{"formula": "As3Sb", "sg": "Pm", "case": "at 2 GPa", "xc": "PET-OMAD-S+D3(BJ) (machine-learned potential)", "lowest zone-center optical phonon frequency (negative if imaginary) [cm^-1]": 75.24}
{"formula": "C14 CrBe2", "case": "-2.4% biaxial strain parallel to (10-10)", "xc": "r2SCAN", "remark": "doubtful", "N(E) within ~0.4 eV of EF [states/eV per atom]": 0.317}
{"formula": "K2TaNbO6", "sg": "P4/mmm", "case": "+2.4% shear strain between [100] and [001]", "xc": "HSE06@PBE", "calculated Eg^dir [eV]": 3.841}
{"formula": "trigonal CuPdCo", "sg": "P-3m1", "case": "+1.5% biaxial strain parallel to (0001)", "xc": "PBEsol", "volume [Å^3/atom]": 13}
{"formula": "trigonal Be3Cd3S5Se", "sg": "P3m1", "case": "uniaxial strain ∥ [0001]: +1%", "xc": "r2SCAN", "average electron effective mass [m₀]": 0.27}
{"formula": "monoclinic ZnHgCd3Se5", "sg": "Cm", "case": "Cm ordering, 67% unlike pairs", "xc": "Stillinger-Weber (force field)", "volume [Å^3/atom]": 27}
{"formula": "rock-salt SnP", "sg": "Fm-3m", "xc": "PBEsol", "E_f [eV/atom]": -0.1}
{"formula": "hexagonal titanium disulfide", "sg": "P6_3/mmc", "xc": "r2SCAN+rVV10", "remark": "doubtful: it includes the strain energy of another functional's geometry", "total-energy difference E − E_Fd-3m [meV/atom]": 157.0}
{"formula": "tetragonal Ti2ZrBa3Se9", "sg": "P4mm", "xc": "PBEsol", "volume [Å^3/atom]": 26}
{"formula": "tetragonal PbTiO3", "sg": "P4mm", "xc": "PBE0", "calculated Eg^dir [eV]": 4.245}
{"formula": "trigonal ordered In0.5Al0.5N", "sg": "P3m1", "xc": "PBEsol", "volume [Å^3/atom]": 13}
{"formula": "tetragonal Fe2SrGeO6", "sg": "P4/mmm", "case": "at 2 GPa", "xc": "r2SCAN", "N(E) within ~0.2 eV of EF [states/eV per atom]": 0.167, "spin polarization near the Fermi level [%]": -16.23, "maximum local spin moment [μB]": 2.977}
{"formula": "orthorhombic NbFeO3F2", "sg": "Cmcm", "xc": "PBE+U", "lattice constant a [Å]": 3.527, "lattice constant b [Å]": 10.27, "c-axis length [Å]": 10.52}
{"formula": "orthorhombic strontium stannate", "sg": "Pnma", "xc": "PBEsol", "total-energy difference E − E_Pm-3m [meV/atom]": -44.56}
{"formula": "trigonal Si2CGe", "sg": "P3m1", "case": "-1% biaxial strain parallel to (10-10)", "xc": "GFN1-xTB (tight binding)", "calculated band-gap energy [eV]": 0.0}
{"formula": "rhombohedral iron(III) fluoride", "xc": "MACE-MPA-0 (machine-learned potential)", "volume [Å^3/atom]": 15, "measured": "volume 12.98 Å³/atom (diffraction)"}
{"formula": "CdZnSnO4", "sg": "Imma", "case": "-4.5% uniaxial strain along [100], other dimensions held", "xc": "LDA", "strain energy per atom [meV/atom]": 15.91, "applied uniaxial stress (σ > 0 for tension) [GPa]": -9.429}
{"formula": "monoclinic Ga2ScBN4", "sg": "Pm", "xc": "mBJ", "calculated band-gap energy [eV]": 3.4}
{"formula": "monoclinic ordered Sn0.25Ge0.5Si0.25", "sg": "Cm", "case": "uniaxial strain ∥ [100]: +3%", "xc": "GFN1-xTB (tight binding)", "volume [Å^3/atom]": 26}
{"formula": "hexagonal W5Ge3", "sg": "P6_3/mcm", "xc": "optB86b-vdW", "calculated band-gap energy [eV]": 0.0}
{"formula": "AlB2N2P", "sg": "Imm2", "case": "-3.6% biaxial strain in the (001) plane, other dimensions held", "xc": "PBEsol", "nearest-neighbor distance averaged over all atoms [Å]": 1.574, "distance from aluminum to the closest atom in its first coordination shell [Å]": 1.845, "longest Al bond length in the first coordination shell [Å]": 1.845}
{"formula": "monoclinic RuZrGe2Si2", "sg": "C2", "xc": "PBEsol", "volume [Å^3/atom]": 15}
{"formula": "orthorhombic ZnMgSiO4", "sg": "I2_12_12_1", "xc": "PBEsol", "calculated Eg^dir [eV]": 3.533}
{"formula": "hexagonal VHf", "sg": "P-6m2", "xc": "PBE", "remark": "doubtful: it includes the strain energy of another functional's geometry", "E_f [eV/atom]": 0.4}
{"formula": "InSbSe2Te", "case": "free-standing 2D crystal", "xc": "PW91", "remark": "doubtful", "valence band maximum below the vacuum level [eV]": 5.6}
{"formula": "Al3PSb2", "sg": "I-4m2", "xc": "r2SCAN", "lowest zone-center optical phonon frequency (negative if imaginary) [cm^-1]": 66.54}
{"formula": "Mg2GeSiO6", "sg": "Cc", "xc": "PBE", "harmonic mean of the directional hole effective masses [m₀]": 4.075}
{"formula": "Pb6S5Se", "sg": "C2/m", "case": "+3% biaxial strain in the (001) plane, other dimensions held", "xc": "r2SCAN", "calculated Eg^dir [eV]": 0.843}
{"formula": "tetragonal Hf3CN2", "sg": "I4/mmm", "xc": "r2SCAN+rVV10", "N(E) within ~0.2 eV of EF [states/eV per atom]": 0.224}
{"formula": "Pb2ZrSnO6", "sg": "Pmm2", "xc": "HSE06", "calculated Eg^dir [eV]": 3.715}
{"formula": "SnGePCl", "case": "sheet, +2.25% biaxial strain in its plane", "xc": "PBEsol", "calculated Eg^dir [eV]": 1.266}
{"formula": "tetragonal PdPt6Li", "sg": "P4/mmm", "xc": "PBE", "volume [Å^3/atom]": 15}